DFT results

- MgK2GeS4 (space group I-42m): SevenNet-l3i5 (machine-learned potential) bulk modulus 23 GPa
- Al8Ru, (100)-oriented slab, ~13 Å thick ({110} of the parent cubic lattice), outermost Al replaced by Co: N12 calculated band gap 0.00 eV
- NbSrNO2 (space group Ima2), S(N) defect, 1 in every 6 substituted: HSE06 calculated max. energy gap near EF 1.998 eV, calculated energy gap between occupied and unoccupied states 0.000 eV [observed: undoped NbSrNO2 (perovskite, I4/mcm): band gap = 1.8 eV (powder, UV-vis diffuse reflectance spectroscopy)]
- Al2Cu2SeTe3 (space group Cm): N12 (remark: doubtful: it includes the strain energy of another functional's geometry) ΔEf -0.27 eV/atom
- ReRb2I6 (space group Fm-3m), (111) face, 13.0 Å thick layer: HSE06 (remark: not the ground state) maximum site-projected spin moment 2.416 Bohr magnetons
- chalcopyrite silver aluminum sulfide, W(Ag) defect, 1 in every 8 substituted: HSE06 calculated max. energy gap near EF 0.773 eV, calculated energy gap between occupied and unoccupied states 0.555 eV, total magnetization of the cell 5 Bohr magnetons, maximum site-projected spin moment 2.809 Bohr magnetons [observed: undoped AgAlS2 (I-42d): band gap = 3.13 eV (single crystal, room-temperature gap)]
- Sn3Al4La2Si (space group Amm2): HSE12s+SOC (remark: doubtful: the cell and its end members may not have kept one structure) E_mix (ref. LaAl2Si2 and LaAl2Sn2, both I4/mmm) 9.882 meV/atom
- InGaO3 (space group P61): r2SCAN onset energy of strong light absorption (abs. coeff. 10/μm) 3.671 eV, reflectance at 589 nm 9.248 %, 589 nm refractive index 1.874, optical extinction coefficient at a wavelength of 589 nm 0.000, 193 nm refractive index 1.758, optical extinction coefficient at a wavelength of 193 nm 0.447
- YBa2B2O6Cl (space group P2_1/m), Lu(Y) defect, 1 in every 4 substituted: r2SCAN cell length a 6.424 Å, lattice parameter b 5.299 Å, c-axis length 11.29 Å, average distance from the dopant site to its 7 nearest neighbors 2.276 Å, volumetric strain based on volume per atom -0.544 %
- Sc5S2 (space group C2/c), (001) face, 6.2 Å thick layer: PBEsol E_vac − EF 3.31 eV
- Ti3C2N (space group Immm), (010) face, 8.5 Å thick layer: PBEsol surface energy γ 1.70 J/m²
- sodium permanganate (space group P2_1/c), neutral V(Na) defect, 24-atom supercell, referenced to the pure elements: LDA (remark: doubtful: it includes the strain energy of another functional's geometry) defect formation enthalpy ΔHf 5.68 eV
- Ru2Ge (space group Pnma): r2SCAN density ρ 11.04 g/cm^3, mean nearest-neighbour distance 2.500 Å, cell length a 5.355 Å, lattice parameter b 4.105 Å, c-axis length 7.523 Å, mean bond length at the Ge site for 10-fold coordination 2.634 Å
- TlMgCsF4 (space group I4mm): GAM calculated band gap 4.32 eV
- PdCs2I2Br4 (space group I4/mmm), neutral I(Br) defect, 36-atom simulation cell: HSE06 calculated max. energy gap near EF 1.383 eV, calculated energy gap between occupied and unoccupied states 1.383 eV
- Co2BaP2O8 (space group R-3), neutral P(Co) defect, 52-atom supercell, referenced to the pure elements: PBEsol defect formation enthalpy ΔHf 1.42 eV
- Ga2Pd3Ba (space group P6/mmm), Zn(Pd) defect, 1 in every 18 substituted: r²SCAN+SOC density of states within about 0.4 eV of the Fermi energy 0.374 states/eV per atom
- GaZnAgS3 (space group Cm), (010) face, 9.5 Å thick layer: r²SCAN+D3(BJ) (remark: doubtful: it includes the strain energy of another functional's geometry) surface energy γ 0.57 J/m²
- CuRb2Br3 (space group Pnma), S(Br) defect (site 1 of 3), 1 in every 24 substituted: PBEsol total magnetization of the cell 0.994 Bohr magnetons, maximum site-projected spin moment 0.256 Bohr magnetons
- IrCo4 (space group I4/m), (100) surface, 8.4 Å film: r2SCAN density of states within about 0.2 eV of the Fermi energy 0.854 states/eV per atom, spin polarization around the Fermi energy -69.77 %, maximum site-projected spin moment 2.162 Bohr magnetons
- Mo3V4 (space group R-3m): rMS-RPBEl (remark: doubtful: it includes the strain energy of another functional's geometry) ΔEf -0.13 eV/atom
- AgPd2Sc2 (space group P4/mbm), (100) face, 11.0 Å thick layer: SOGGA E_vac − EF 3.60 eV
- Zr2B (space group R-3m), S substituting for B, 1 in 8: PET-OMAD-S (machine-learned potential) substitutional energy 1.42 eV
- AgY4SeS2 (space group P2/m): MS0 density of states within about 0.4 eV of the Fermi energy 0.507 states/eV per atom
- Cu2RhMg3, (110)-oriented slab, thickness ≈ 9 Å, Ag substituted for the outermost Mg: WC E_vac − EF 4.66 eV
- PbZrO4 (space group I4_1/a): HSE06 ΔEf -2.12 eV/atom
- La6Ru2Zn (space group C2/m), Ga substituting for Zn, 1 in 4: PET-OMat-S (machine-learned potential) substitutional energy -0.51 eV
- Zn5Pt6Zr (space group Cmmm), (010) face, 12.0 Å thick layer: HISS density of states within about 0.2 eV of the Fermi energy 0.331 states/eV per atom
- CoGa2 (space group I4/mmm): r²SCAN+rVV10 mean atomic volume 14.5 Å³ per atom
- AlIn3P3Sb (space group Pm), Bi(Sb) defect, 1 in every 4 substituted: r2SCAN calculated energy gap between occupied and unoccupied states 0.077 eV
- Fe4Co3NiB4 (space group Amm2), Mo substituting for Fe (site 2 of 3), 1 in 12: r2SCAN density of states within about 0.4 eV of the Fermi energy 0.572 states/eV per atom, spin polarization around the Fermi energy -45.76 %, total magnetization of the cell 39.17 Bohr magnetons, maximum site-projected spin moment 2.612 Bohr magnetons
- Zn2Pd3Ti (space group P4/mmm): PBEsol lowest q = 0 optical phonon frequency ν_opt (minus sign if imaginary) 85.72 1/cm